Relaxed structures from a DFT study of Ge on Zr's site in ZrSiO4 (I41/amd)

They can include metastable forms and reference structures, such as a clean host or a free molecule. Learned potentials proposed many of the starting structures, and made any amorphous part.

A periodic cell (GeO64Si16Zr15), relaxed in r2SCAN with forces of up to 0.17 eV/Å left:
96
Lattice="6.6226 -6.6226 5.988 6.6226 6.6226 5.988 -6.6226 -6.6226 5.988" pbc="T T T"
O -1.221 -1.66 2.673
O 1.222 -1.659 2.674
Si 0 -1.66 3.742
Zr 3.32 1.653 3.749
O 3.385 -2.876 4.193
O 3.388 -0.443 4.191
O 0 -2.878 4.817
O 0 -0.445 4.821
Zr 0 -4.976 5.245
Si 3.455 -1.659 5.274
O -4.532 -4.973 5.668
O -2.092 -4.965 5.671
O 2.093 -4.965 5.67
O 4.532 -4.973 5.667
O 2.093 1.645 5.67
O 4.532 1.654 5.667
O 2.201 -1.659 6.325
O 4.702 -1.656 6.364
Si -3.316 -4.97 6.743
Si 3.317 -4.97 6.742
Zr -0.001 -1.659 6.728
Si 3.316 1.65 6.742
Zr 6.624 4.965 6.739
Ge 6.624 -1.669 7.005
O 0.001 -3.736 7.145
O 0.001 -6.177 7.17
O 6.623 -6.097 7.156
O 6.623 -3.605 7.16
O 6.623 0.272 7.155
O 6.623 2.771 7.156
O -3.315 -6.189 7.82
O 3.315 -6.189 7.819
O -3.33 -3.747 7.812
O 3.33 -3.748 7.812
O 3.327 0.429 7.814
O 3.318 2.869 7.82
Zr -3.291 -8.284 8.247
Si 0 -4.948 8.231
Si 6.623 -4.874 8.227
Zr 3.315 -1.66 8.246
Si 6.623 1.543 8.223
Zr 3.292 -8.283 8.252
O -1.214 -8.29 8.646
O 1.214 -8.29 8.645
O -1.216 -1.66 8.65
O 1.216 -1.66 8.65
O 5.427 -1.662 8.663
O 7.818 -1.662 8.662
O -1.228 -4.919 9.288
O 1.229 -4.919 9.288
O 5.406 -4.92 9.306
O 7.84 -4.92 9.306
O 5.406 1.593 9.303
O 7.839 1.593 9.303
Si 0.001 -8.278 9.747
Zr 3.305 -4.97 9.738
Si 0 -1.657 9.738
Zr 3.304 1.654 9.74
Zr 9.94 1.653 9.737
Si 6.622 -1.661 9.772
O 3.238 -9.499 10.182
O 3.235 -7.064 10.18
O 3.317 -2.875 10.161
O 9.928 -2.875 10.162
O 3.316 -0.443 10.162
O 9.929 -0.443 10.162
O 0 -9.535 10.745
O 0 -6.996 10.705
O -0.001 -2.874 10.819
O 6.623 -2.877 10.83
O 0 -0.439 10.816
O 6.624 -0.445 10.83
Zr 0.001 -11.544 11.209
Zr 0 -5.014 11.2
Zr 6.62 -4.968 11.236
Si 3.306 -1.659 11.239
Si 9.94 -1.659 11.239
Si 3.169 -8.281 11.261
O 2.091 -4.968 11.655
O 4.529 -4.977 11.659
O 4.421 -8.282 12.313
O 2.087 -1.659 12.31
O 4.529 -1.659 12.307
O 8.718 -1.659 12.308
O 11.158 -1.659 12.311
O 1.921 -8.279 12.352
Si 3.306 -4.972 12.731
Zr 6.622 -1.662 12.762
O 6.623 -6.206 13.14
O 6.623 -3.767 13.154
O 3.294 -6.193 13.801
O 3.304 -3.753 13.808
Zr 3.309 -8.281 14.234
Si 6.622 -4.989 14.22
O 5.397 -5.006 15.282
O 7.848 -5.005 15.282

A periodic cell (GeO64Si16Zr15, charge +2), relaxed in r2SCAN with forces of up to 0.20 eV/Å left:
96
Lattice="6.6226 -6.6226 5.988 6.6226 6.6226 5.988 -6.6226 -6.6226 5.988" pbc="T T T"
O -1.205 -1.673 2.671
O 1.235 -1.654 2.693
Si 0.003 -1.661 3.749
Zr 3.306 1.638 3.757
O 3.412 -2.863 4.181
O 3.38 -0.438 4.202
O -0.015 -2.863 4.846
O -0.021 -0.452 4.832
Zr -0.005 -4.968 5.239
Si 3.452 -1.659 5.265
O 4.529 -4.963 5.654
O -4.547 -4.926 5.676
O -2.103 -4.941 5.675
O 2.088 -4.908 5.657
O 2.103 1.641 5.669
O 4.552 1.625 5.664
O 2.206 -1.669 6.327
O 4.717 -1.629 6.345
Si 3.313 -4.94 6.727
Zr 0.093 -1.664 6.709
Si 3.33 1.638 6.741
Si -3.326 -4.939 6.75
Zr 6.653 4.985 6.774
O 0.043 -6.175 7.146
O 6.532 0.281 7.144
O 6.626 2.781 7.148
O 6.625 -6.08 7.161
O -0.037 -3.73 7.18
O 6.602 -3.561 7.155
Ge 6.409 -1.665 7.158
O -3.316 -6.168 7.824
O 3.307 -6.165 7.79
O -3.351 -3.721 7.839
O 3.346 -3.715 7.806
O 3.335 0.412 7.812
O 3.345 2.861 7.81
Zr 3.338 -8.275 8.182
Si 0.011 -4.972 8.232
Si 6.625 -4.848 8.223
Si 6.598 1.553 8.225
Zr -3.284 -8.269 8.254
Zr 3.284 -1.644 8.287
O 1.251 -8.393 8.564
O -1.174 -1.655 8.632
O 7.813 -1.65 8.553
O -1.175 -8.133 8.69
O 1.234 -1.668 8.652
O 5.417 -1.659 8.745
O -1.185 -5.048 9.341
O 1.229 -4.927 9.307
O 5.413 -4.885 9.306
O 7.84 -4.908 9.303
O 5.392 1.605 9.315
O 7.826 1.598 9.29
Si 0.068 -8.465 9.65
Zr 3.326 -4.931 9.716
Si 0.027 -1.662 9.739
Zr 3.29 1.656 9.737
Zr 9.931 1.671 9.731
Si 6.694 -1.657 9.781
O 3.157 -9.479 10.142
O 3.265 -7.025 10.076
O 3.307 -2.856 10.177
O 9.988 -2.874 10.185
O 3.304 -0.433 10.18
O 9.947 -0.442 10.18
O -0.103 -9.677 10.618
O 0.528 -7.216 10.767
O 0.01 -2.882 10.814
O 6.704 -2.876 10.823
O 0.025 -0.468 10.829
O 6.697 -0.435 10.816
Si 3.083 -8.214 11.121
Zr -0.017 -11.613 11.193
Zr 6.62 -4.971 11.237
Zr 0.017 -4.91 11.222
Si 9.977 -1.655 11.258
Si 3.323 -1.646 11.262
O 2.083 -4.982 11.661
O 4.522 -4.992 11.652
O 1.388 -7.926 11.77
O 2.105 -1.656 12.335
O 8.748 -1.658 12.298
O 4.556 -1.649 12.317
O 11.2 -1.649 12.312
O 4.073 -8.27 12.362
Si 3.306 -4.98 12.736
Zr 6.651 -1.656 12.722
O 6.628 -6.229 13.116
O 6.58 -3.772 13.165
O 3.236 -6.208 13.807
O 3.331 -3.752 13.808
Si 6.607 -5.022 14.21
Zr 3.404 -8.266 14.355
O 5.376 -5.111 15.258
O 7.842 -5.052 15.264

A periodic cell (GeO64Si16Zr15, charge -2), relaxed in r2SCAN with forces of up to 0.11 eV/Å left:
96
Lattice="6.6226 -6.6226 5.988 6.6226 6.6226 5.988 -6.6226 -6.6226 5.988" pbc="T T T"
O -1.229 -1.657 2.684
O 1.228 -1.656 2.683
Si 0 -1.657 3.742
Zr 3.316 1.659 3.742
O 3.307 -2.876 4.16
O 3.305 -0.436 4.16
O 0 -2.886 4.799
O 0 -0.428 4.801
Zr 0 -4.971 5.243
Si 3.281 -1.656 5.24
O -4.521 -4.975 5.656
O -2.088 -4.962 5.671
O 2.088 -4.963 5.67
O 4.522 -4.975 5.656
O 2.089 1.65 5.671
O 4.522 1.662 5.657
O 2.027 -1.658 6.273
O 4.431 -1.654 6.357
Si -3.312 -4.966 6.736
Si 3.313 -4.966 6.736
Zr 0.001 -1.658 6.744
Ge 6.624 -1.649 6.733
Si 3.313 1.654 6.736
Zr 6.622 4.966 6.727
O 6.625 -3.849 7.113
O 6.624 0.535 7.113
O 6.622 -6.254 7.2
O 0.001 -6.184 7.173
O 0 -3.751 7.152
O 6.623 2.939 7.198
O -3.316 -6.191 7.8
O 3.317 -6.191 7.8
O -3.304 -3.758 7.816
O 3.304 -3.758 7.815
O 3.304 0.445 7.816
O 3.317 2.879 7.802
Zr -3.308 -8.278 8.232
Zr 3.308 -8.278 8.229
Si 0 -4.959 8.238
Si 6.623 -4.998 8.231
Zr 3.348 -1.657 8.22
Si 6.623 1.685 8.23
O -1.225 -8.277 8.622
O 1.226 -8.278 8.622
O -1.223 -1.656 8.658
O 1.223 -1.656 8.658
O 5.315 -1.657 8.828
O 7.931 -1.655 8.827
O 5.403 -4.973 9.312
O 7.842 -4.974 9.312
O -1.234 -4.932 9.286
O 1.234 -4.931 9.286
O 5.404 1.659 9.312
O 7.842 1.659 9.312
Si 0 -8.28 9.707
Zr 3.306 -4.963 9.728
Si 0 -1.656 9.73
Zr 3.308 1.65 9.73
Zr 9.94 1.65 9.73
Si 6.623 -1.657 9.751
O 3.316 -9.498 10.147
O 3.318 -7.059 10.147
O 3.273 -2.892 10.176
O 9.972 -2.892 10.175
O 3.273 -0.422 10.175
O 9.973 -0.421 10.175
O -0.001 -9.587 10.632
O 0.001 -6.976 10.637
O 0 -2.881 10.801
O 6.623 -2.882 10.837
O 0 -0.433 10.802
O 6.622 -0.432 10.838
Zr 0 -11.554 11.241
Si 3.342 -8.279 11.228
Zr 0.001 -5.005 11.241
Zr 6.625 -4.964 11.228
Si 3.302 -1.657 11.222
Si 9.944 -1.656 11.222
O 2.102 -4.961 11.644
O 4.535 -4.972 11.659
O 2.193 -8.277 12.346
O 4.596 -8.28 12.261
O 2.096 -1.657 12.31
O 4.527 -1.658 12.287
O 8.718 -1.656 12.286
O 11.151 -1.657 12.309
Si 3.31 -4.969 12.724
Zr 6.624 -1.656 12.724
O 6.623 -6.184 13.138
O 6.623 -3.752 13.161
O 3.319 -6.178 13.803
O 3.307 -3.744 13.789
Zr 3.275 -8.28 14.209
Si 6.623 -4.977 14.226
O 5.388 -5.007 15.272
O 7.858 -5.006 15.272

A periodic cell (GeO64Si16Zr15, charge -1, atomic moments summing to 0.9 μB), relaxed in r2SCAN:
96
Lattice="6.6226 -6.6226 5.988 6.6226 6.6226 5.988 -6.6226 -6.6226 5.988" pbc="T T T"
O -1.223 -1.657 2.674
O 1.223 -1.656 2.674
Si 0 -1.656 3.742
Zr 3.314 1.658 3.741
O 3.328 -2.876 4.167
O 3.327 -0.437 4.167
O 0 -2.879 4.809
O 0 -0.434 4.81
Zr 0 -4.974 5.238
Si 3.338 -1.656 5.246
O -4.525 -4.974 5.659
O -2.089 -4.965 5.666
O 2.089 -4.965 5.666
O 4.525 -4.974 5.66
O 2.09 1.652 5.666
O 4.526 1.661 5.659
O 2.095 -1.657 6.299
O 4.531 -1.656 6.349
Si -3.311 -4.967 6.735
Si 3.311 -4.968 6.736
Zr 0.001 -1.658 6.736
Ge 6.623 -1.653 6.732
Si 3.312 1.655 6.736
Zr 6.622 4.966 6.735
O 6.623 -3.748 7.122
O 6.623 0.434 7.122
O 0 -6.183 7.165
O 6.623 -6.185 7.173
O 0 -3.747 7.154
O 6.623 2.872 7.172
O -3.314 -6.19 7.805
O 3.314 -6.191 7.805
O -3.305 -3.754 7.812
O 3.305 -3.754 7.812
O 3.305 0.441 7.812
O 3.314 2.878 7.806
Zr -3.305 -8.278 8.236
Zr 3.305 -8.279 8.234
Si 0 -4.96 8.234
Si 6.623 -4.941 8.224
Zr 3.341 -1.656 8.232
Si 6.623 1.628 8.224
O -1.22 -8.279 8.637
O 1.22 -8.279 8.638
O -1.22 -1.656 8.653
O 1.221 -1.656 8.653
O 5.359 -1.657 8.738
O 7.886 -1.656 8.738
O 5.403 -4.952 9.304
O 7.842 -4.952 9.304
O -1.226 -4.95 9.295
O 1.226 -4.949 9.295
O 5.404 1.638 9.304
O 7.842 1.639 9.304
Si 0 -8.28 9.723
Zr 3.308 -4.965 9.729
Si 0 -1.656 9.73
Si 6.623 -1.657 9.735
Zr 3.31 1.651 9.729
Zr 9.937 1.652 9.731
O 3.295 -9.498 10.155
O 3.297 -7.06 10.155
O 3.291 -2.884 10.166
O 9.954 -2.884 10.166
O 3.292 -0.429 10.166
O 9.955 -0.429 10.166
O 0 -9.543 10.722
O 0 -7.02 10.725
O 0 -2.878 10.806
O 6.622 -2.876 10.822
O 0 -0.436 10.807
O 6.623 -0.437 10.822
Zr 0 -11.562 11.229
Si 3.285 -8.279 11.235
Zr 0.001 -4.997 11.23
Zr 6.624 -4.961 11.224
Si 3.304 -1.656 11.226
Si 9.942 -1.657 11.226
O 2.098 -4.962 11.647
O 4.534 -4.971 11.654
O 2.092 -8.278 12.337
O 4.528 -8.279 12.287
O 2.091 -1.657 12.307
O 4.527 -1.657 12.294
O 8.719 -1.657 12.294
O 11.155 -1.657 12.307
Si 3.311 -4.968 12.724
Zr 6.624 -1.656 12.724
O 6.623 -6.189 13.14
O 6.623 -3.752 13.154
O 3.318 -6.182 13.8
O 3.309 -3.745 13.794
Zr 3.282 -8.28 14.22
Si 6.623 -4.976 14.221
O 5.396 -4.988 15.281
O 7.85 -4.988 15.282

A periodic cell (GeO64Si16Zr15, charge +2), relaxed in r2SCAN with forces of up to 0.32 eV/Å left:
96
Lattice="6.6226 -6.6226 5.988 6.6226 6.6226 5.988 -6.6226 -6.6226 5.988" pbc="T T T"
O -1.248 -1.482 2.609
O 1.205 -1.479 2.604
Si -0.02 -1.587 3.648
Zr 3.305 1.618 3.762
O -0.017 -3.171 4.107
O 3.217 -2.91 4.149
O 3.334 -0.47 4.214
O -0.026 -0.605 4.909
Zr -0.018 -5.14 5.311
Si 3.296 -1.723 5.263
O -4.542 -4.99 5.68
O -2.091 -4.997 5.687
O 2.059 -5.004 5.685
O 4.51 -4.986 5.68
O 2.084 1.636 5.677
O 4.552 1.659 5.69
O 4.497 -1.818 6.349
O 2.036 -1.729 6.309
O 6.586 -0.243 6.251
Zr 6.608 5.073 6.713
Si -3.321 -4.996 6.756
Si 3.288 -5.001 6.755
Zr -0.013 -1.6 6.849
Si 3.312 1.632 6.75
Ge 6.711 -1.978 6.919
O 6.602 -6.119 7.123
O -0.017 -3.736 7.071
O -0.017 -6.196 7.222
O 6.629 -3.752 7.207
O 6.607 2.903 7.25
O -3.292 -6.215 7.832
O 3.261 -6.22 7.833
O -3.333 -3.789 7.842
O 3.294 -3.796 7.842
O 3.257 0.399 7.802
O 3.326 2.853 7.824
Si -0.017 -4.905 8.223
Zr 3.335 -1.696 8.206
Zr -3.327 -8.298 8.252
Zr 3.286 -8.3 8.256
Si 6.61 -4.994 8.282
O 5.467 -1.671 8.537
O 7.792 -1.673 8.573
O -1.234 -8.313 8.746
O 1.19 -8.305 8.743
O -1.226 -1.639 8.688
O 1.214 -1.636 8.68
Si 6.606 2.333 8.742
O 5.389 -5.032 9.334
O 7.825 -5.038 9.339
O -1.222 -4.867 9.311
O 1.188 -4.868 9.312
O 5.361 1.482 9.279
O 7.848 1.477 9.277
Zr 3.283 -4.999 9.748
Si 6.608 -1.688 9.71
Si -0.001 -1.59 9.742
Zr 3.299 1.608 9.738
Zr 9.91 1.616 9.736
Si -0.021 -8.314 9.804
O 3.348 -9.534 10.15
O 3.236 -7.093 10.214
O 3.355 -2.904 10.156
O 9.877 -2.901 10.162
O 3.356 -0.47 10.155
O 9.88 -0.471 10.162
O -0.014 -6.894 10.755
O 6.605 -2.921 10.765
O -0.009 -2.787 10.839
O 6.606 -0.517 10.839
O -0.013 -0.373 10.799
O -0.005 -9.37 11.02
Zr -0.016 -11.557 11.23
Zr 6.607 -4.985 11.242
Zr -0.016 -4.776 11.213
Si 3.326 -1.686 11.232
Si 9.896 -1.686 11.241
Si 3.273 -8.345 11.258
O 2.036 -4.97 11.681
O 4.505 -4.991 11.664
O 4.522 -8.348 12.314
O 2.084 -1.666 12.279
O 4.532 -1.687 12.335
O 8.682 -1.687 12.334
O 11.135 -1.67 12.287
O 2.057 -8.442 12.353
Si 3.277 -4.995 12.738
Zr 6.606 -1.695 12.769
O 6.607 -3.748 13.139
O 6.602 -6.166 13.193
O 3.33 -6.229 13.791
O 3.263 -3.772 13.807
Zr 3.298 -8.319 14.226
Si 6.605 -4.93 14.248
O 5.393 -4.892 15.323
O 7.817 -4.898 15.323

A periodic cell (GeO64Si16Zr15), relaxed in r2SCAN with forces of up to 0.16 eV/Å left:
96
Lattice="6.6226 -6.6226 5.988 6.6226 6.6226 5.988 -6.6226 -6.6226 5.988" pbc="T T T"
O -1.224 -1.646 2.692
O 1.21 -1.644 2.687
Si -0.006 -1.645 3.766
Zr 3.31 1.675 3.761
O 3.348 -2.861 4.192
O 3.35 -0.425 4.192
O -0.005 -2.866 4.836
O -0.005 -0.425 4.837
Zr -0.002 -4.974 5.245
Si 3.395 -1.643 5.268
O 2.09 -4.956 5.68
O -4.534 -4.95 5.682
O -2.095 -4.948 5.68
O 4.531 -4.936 5.684
O 2.089 1.668 5.679
O 4.531 1.653 5.685
O 2.172 -1.645 6.341
O 4.657 -1.642 6.338
Ge 6.589 -1.649 6.596
Si -3.315 -4.952 6.756
Si 3.31 -4.951 6.756
Zr -0.009 -1.641 6.756
Si 3.309 1.664 6.754
Zr 6.621 4.978 6.767
O 6.629 -3.582 7.144
O 6.626 0.29 7.14
O -0.001 -6.171 7.177
O 6.62 -6.074 7.17
O -0.001 -3.731 7.173
O 6.621 2.784 7.173
O -3.318 -6.174 7.827
O 3.313 -6.174 7.828
O -3.316 -3.735 7.83
O 3.308 -3.734 7.829
O 3.308 0.447 7.828
O 3.315 2.886 7.829
Si -0.002 -4.949 8.247
Si 6.621 -4.83 8.23
Si 6.622 1.537 8.229
Zr -3.311 -8.267 8.251
Zr 3.299 -8.267 8.265
Zr 3.354 -1.643 8.261
O -1.224 -8.268 8.664
O 1.207 -8.27 8.667
O -1.212 -1.644 8.666
O 1.225 -1.645 8.672
O 5.426 -1.645 8.658
O 7.914 -1.643 8.769
O -1.22 -4.955 9.321
O 1.217 -4.954 9.32
O 5.403 -4.892 9.307
O 7.837 -4.889 9.311
O 5.401 1.601 9.305
O 7.838 1.597 9.31
Si -0.01 -8.263 9.736
Si 0.004 -1.643 9.748
Si 6.636 -1.645 9.735
Zr 3.307 1.665 9.748
Zr 9.933 1.661 9.746
Zr 3.311 -4.954 9.751
O 3.244 -9.486 10.188
O 3.245 -7.048 10.184
O 3.306 -2.862 10.179
O 9.978 -2.869 10.196
O 3.306 -0.425 10.179
O 9.98 -0.418 10.198
O -0.018 -9.459 10.84
O -0.016 -7.056 10.824
O -0.002 -2.859 10.834
O 6.602 -2.858 10.83
O -0.002 -0.426 10.833
O 6.601 -0.432 10.832
Zr -0.003 -11.561 11.238
Zr -0.002 -4.968 11.239
Zr 6.618 -4.94 11.238
Si 3.183 -8.265 11.267
Si 3.301 -1.644 11.251
Si 9.952 -1.644 11.259
O 2.089 -4.961 11.669
O 4.528 -4.963 11.667
O 1.923 -8.264 12.34
O 4.42 -8.268 12.327
O 2.079 -1.643 12.322
O 4.517 -1.643 12.325
O 8.72 -1.643 12.318
O 11.163 -1.644 12.342
Si 3.308 -4.959 12.743
Zr 6.616 -1.646 12.725
O 6.621 -6.18 13.164
O 6.62 -3.739 13.162
O 3.309 -6.175 13.818
O 3.303 -3.736 13.814
Si 6.62 -4.959 14.234
Zr 3.28 -8.265 14.267
O 5.403 -4.949 15.31
O 7.836 -4.949 15.31

A periodic cell (GeO64Si16Zr15, charge -1, atomic moments summing to 0.9 μB), relaxed in r2SCAN with forces of up to 0.18 eV/Å left:
96
Lattice="6.6226 -6.6226 5.988 6.6226 6.6226 5.988 -6.6226 -6.6226 5.988" pbc="T T T"
O -1.218 -1.661 2.677
O 1.229 -1.661 2.678
Si 0.005 -1.661 3.743
Zr 3.321 1.656 3.748
O 3.337 -2.878 4.178
O 3.336 -0.443 4.178
O 0.006 -2.882 4.812
O 0.006 -0.439 4.811
Zr 0.003 -4.972 5.246
Si 3.349 -1.66 5.259
O -4.522 -4.978 5.666
O -2.086 -4.97 5.674
O 2.093 -4.968 5.674
O 4.528 -4.98 5.665
O 2.092 1.648 5.673
O 4.527 1.66 5.665
O 2.1 -1.661 6.306
O 4.534 -1.659 6.368
Si -3.31 -4.973 6.743
Si 3.316 -4.971 6.742
Zr 0.003 -1.657 6.739
Si 3.315 1.651 6.742
Zr 6.627 4.962 6.736
Ge 6.598 -1.657 6.912
O 6.618 -3.735 7.149
O 6.617 0.414 7.15
O 0.004 -6.182 7.174
O 6.628 -6.183 7.179
O 0.005 -3.747 7.154
O 6.628 2.86 7.179
O -3.312 -6.194 7.813
O 3.316 -6.193 7.813
O -3.307 -3.758 7.817
O 3.316 -3.757 7.817
O 3.315 0.437 7.817
O 3.317 2.872 7.813
Zr -3.297 -8.284 8.238
Zr 3.307 -8.283 8.246
Si 0.004 -4.957 8.239
Si 6.625 -4.946 8.234
Zr 3.327 -1.66 8.227
Si 6.625 1.625 8.236
O -1.216 -8.282 8.64
O 1.224 -8.282 8.643
O -1.216 -1.66 8.66
O 1.223 -1.66 8.662
O 5.401 -1.659 8.703
O 7.862 -1.659 8.717
O 5.408 -4.959 9.314
O 7.844 -4.953 9.313
O -1.226 -4.934 9.293
O 1.234 -4.934 9.294
O 5.406 1.637 9.315
O 7.845 1.631 9.313
Si 0.003 -8.282 9.739
Zr 3.311 -4.97 9.739
Si 0.002 -1.66 9.74
Zr 9.945 1.647 9.734
Zr 3.306 1.651 9.738
Si 6.63 -1.661 9.761
O 3.297 -9.5 10.166
O 3.298 -7.065 10.166
O 3.316 -2.88 10.162
O 9.94 -2.882 10.165
O 3.315 -0.439 10.164
O 9.94 -0.438 10.166
O -0.001 -9.571 10.686
O -0.001 -6.995 10.69
O 0.002 -2.882 10.812
O 6.623 -2.881 10.831
O 0.003 -0.439 10.813
O 6.623 -0.44 10.832
Zr 0.003 -11.543 11.232
Si 3.284 -8.283 11.249
Zr 0.003 -5.022 11.23
Zr 6.623 -4.972 11.237
Si 3.313 -1.66 11.232
Si 9.941 -1.66 11.231
O 2.1 -4.965 11.654
O 4.536 -4.973 11.662
O 4.54 -8.285 12.29
O 2.096 -1.66 12.305
O 4.534 -1.66 12.3
O 8.719 -1.661 12.301
O 11.155 -1.66 12.309
O 2.101 -8.281 12.356
Si 3.313 -4.971 12.73
Zr 6.624 -1.661 12.749
O 6.628 -6.195 13.142
O 6.627 -3.759 13.163
O 3.316 -6.185 13.805
O 3.31 -3.749 13.802
Zr 3.296 -8.281 14.209
Si 6.626 -4.985 14.227
O 5.397 -5.01 15.282
O 7.856 -5.008 15.282

A periodic cell (GeO64Si16Zr15), relaxed in r2SCAN with forces of up to 0.20 eV/Å left:
96
Lattice="6.6226 -6.6226 5.988 6.6226 6.6226 5.988 -6.6226 -6.6226 5.988" pbc="T T T"
O -1.219 -1.657 2.668
O 1.219 -1.657 2.669
Si 0 -1.657 3.742
Zr 3.314 1.658 3.743
O 3.367 -2.873 4.179
O 3.367 -0.44 4.179
O 0 -2.876 4.816
O 0 -0.438 4.815
Zr 0 -4.98 5.231
Si 3.421 -1.657 5.259
O -4.53 -4.965 5.663
O -2.091 -4.964 5.662
O 2.092 -4.964 5.661
O 4.531 -4.964 5.662
O 2.091 1.651 5.66
O 4.531 1.651 5.663
O 2.184 -1.658 6.32
O 4.675 -1.656 6.337
Si -3.312 -4.967 6.736
Si 3.313 -4.967 6.736
Zr -0.001 -1.653 6.733
Ge 6.624 -1.654 6.729
Si 3.312 1.653 6.735
Zr 6.624 4.966 6.74
O 6.624 -3.603 7.133
O 6.623 0.292 7.134
O 0.001 -6.182 7.155
O 6.623 -6.094 7.15
O 0.001 -3.741 7.154
O 6.623 2.781 7.152
O -3.315 -6.188 7.811
O 3.315 -6.188 7.81
O -3.314 -3.749 7.81
O 3.314 -3.749 7.81
O 3.315 0.435 7.809
O 3.315 2.874 7.81
Zr -3.3 -8.281 8.236
Zr 3.301 -8.28 8.241
Si 0.001 -4.961 8.226
Si 6.623 -4.857 8.213
Zr 3.338 -1.657 8.242
Si 6.623 1.545 8.215
O -1.218 -1.657 8.648
O 1.219 -1.657 8.648
O -1.214 -8.277 8.654
O 1.214 -8.277 8.653
O 5.406 -1.655 8.652
O 7.84 -1.655 8.652
O -1.219 -4.965 9.298
O 1.22 -4.965 9.298
O 5.406 -4.911 9.291
O 7.84 -4.911 9.292
O 5.404 1.599 9.292
O 7.841 1.599 9.293
Si 0.001 -8.28 9.739
Zr 3.311 -4.965 9.732
Si 0 -1.657 9.729
Si 6.623 -1.656 9.72
Zr 3.307 1.652 9.73
Zr 9.938 1.652 9.728
O 3.255 -9.497 10.168
O 3.257 -7.061 10.168
O 3.307 -2.875 10.161
O 9.939 -2.875 10.161
O 3.308 -0.437 10.162
O 9.939 -0.437 10.162
O 0 -9.498 10.805
O 0 -7.065 10.812
O 0 -2.875 10.812
O 6.623 -2.871 10.805
O 0 -0.44 10.812
O 6.623 -0.442 10.806
Zr 0.001 -11.565 11.216
Si 3.202 -8.279 11.246
Zr 0 -4.993 11.216
Zr 6.621 -4.957 11.222
Si 3.305 -1.657 11.234
Si 9.941 -1.657 11.234
O 4.531 -4.971 11.649
O 2.092 -4.971 11.651
O 1.948 -8.279 12.326
O 4.439 -8.28 12.309
O 2.084 -1.657 12.306
O 4.527 -1.656 12.304
O 8.72 -1.657 12.305
O 11.161 -1.656 12.307
Si 3.311 -4.969 12.724
Zr 6.622 -1.658 12.723
O 6.623 -6.194 13.141
O 6.624 -3.752 13.144
O 3.307 -6.187 13.796
O 3.307 -3.748 13.799
Zr 3.286 -8.278 14.23
Si 6.623 -4.975 14.214
O 5.404 -4.973 15.286
O 7.842 -4.973 15.286
